DFT results

ordered Ge<sub>0.5</sub>Si<sub>0.5</sub>C(11-20) in No. 160, 9.5-Å-thick slab | AM05 | work function Φ 4.6 eV
CoNiCu, (100) film, about 12 Å thick ({0001} on the underlying hexagonal axes), with Ir for the outermost Co | DFT-r2SCAN | work function Φ 5.7 eV
Ti<sub>3</sub>Ta<sub>3</sub>Ru<sub>4</sub>Cu<sub>2</sub>(10-10) in No. 164, 3.8-Å-thick slab | DFT-PBE | work function Φ 3.9 eV
Ru<sub>2</sub>Al<sub>3</sub>, thin film exposing the (001) face, around 7 angstroms thick, outermost aluminum swapped out for nickel | DFT-PBE | work function Φ 4.9 eV
MoGeSi in I4mm, (110) surface, 6.8 Å film | DFT (LDA) | work function Φ 4.5 eV
ordered Hf<sub>0.5</sub>Ti<sub>0.5</sub>GeSi(110) in No. 22, 8.7-Å-thick slab | DFT-PBE | work function Φ 4.1 eV
YCuAs2 in P4/nmm, (100) surface, 3.9 Å film | DFT-PBEsol | work function Φ 4.4 eV
TaVRu<sub>2</sub>(110) in No. 123, 10.3-Å-thick slab | DFT-r2SCAN | work function Φ 4.7 eV
TiNbSi<sub>4</sub>(010) in No. 38, 3.6-Å-thick slab | DFT-PBE | work function Φ 4.7 eV
Hf<sub>3</sub>Zr<sub>3</sub>SiC<sub>2</sub>N<sub>3</sub>(010) in No. 8, 10.0-Å-thick slab | DFT-PBEsol | work function Φ 3.0 eV
TaAl<sub>12</sub>, thin film exposing the (001) face, around 8 angstroms thick, outermost aluminum swapped out for silver | DFT-HSE06 (remark: doubtful: this k-mesh is coarse for a metal) | work function Φ 4.4 eV
Na3Sn in I4/mmm, (100) surface, 9.6 Å film | DFT-PBEsol | work function Φ 3.0 eV
CuO(101) in No. 131, 5.1-Å-thick slab | DFT-PBE | work function Φ 5.6 eV; vs experiment: CuO (C2/c): work function = 5.34 eV (photoemission)
ScGa(110) in No. 221, 9.5-Å-thick slab | DFT-r2SCAN | work function Φ 3.8 eV
MnFeCo(100) in No. 107, 7.0-Å-thick slab | DFT-PBEsol | work function Φ 4.0 eV
NbWMoS6 in Cm, sheet, 1 layer | rev-vdW-DF2 | work function Φ 5.9 eV
SrZnPF, thin film exposing the (100) face, around 8 angstroms thick, outermost zinc swapped out for nickel | DFT-PBE | work function Φ 3.8 eV
C54 TiGe2 in Fddd, (001) surface, 6.5 Å film | DFT-PBEsol | work function Φ 4.1 eV
1T-TiTe2 in P-3m1, sheet, 2 layers | DFT-r2SCAN | work function Φ 5.0 eV; vs experiment: TiTe2 (1T-CdI2 type, P-3m1): work function = 5.5 eV ((001) face, very-low-energy electron diffraction)
ZrCoH3 in Cmcm, (010) surface, 5.1 Å film | DFT-PBEsol | work function Φ 4.9 eV
InN, thin film exposing the (110) face, around 8 angstroms thick, outermost indium swapped out for gallium | PBE+D3(BJ) | work function Φ 5.2 eV
ordered Hf<sub>0.5</sub>Ti<sub>0.5</sub>Si<sub>2</sub>(001) in No. 13, 9.1-Å-thick slab | DFT-PBE | work function Φ 4.6 eV
CaPd2As2 in I4/mmm, (100) surface, 4.3 Å film | DFT-PBEsol | work function Φ 4.2 eV
VBC in P-6m2, (11-20) surface, 5.5 Å film | DFT-PBE | work function Φ 5.0 eV
Li<sub>2</sub>AgF<sub>6</sub>(100) in No. 136, 7.1-Å-thick slab | DFT-PBEsol | work function Φ 8.8 eV
Hf3Sb in P63/mmc, (0001) surface, 5.1 Å film | DFT-PBE | work function Φ 4.0 eV
Cr<sub>3</sub>Fe<sub>4</sub>(100) in No. 12, 4.1-Å-thick slab | DFT-PBEsol (remark: doubtful) | work function Φ 3.5 eV
Nb<sub>2</sub>Se<sub>3</sub>(010) in No. 11, 6.9-Å-thick slab | DFT-PBE | work function Φ 4.8 eV
AlCu, thin film exposing the (11-20) face, ~8 Å thick | DFT-r2SCAN | work function Φ 4.2 eV
MgCuSe2 in Pmn21, (100) surface, 6.0 Å film | DFT (LDA) | work function Φ 5.7 eV
AgSn<sub>2</sub>(111) in No. 225, 15.7-Å-thick slab | DFT-PBE | work function Φ 4.1 eV
beta-tin-type InSb(100) in No. 119, 11.6-Å-thick slab | PW91 | work function Φ 4.4 eV; vs experiment: InSb (F-43m): work function = 4.77 eV (300 K, photoelectric emission)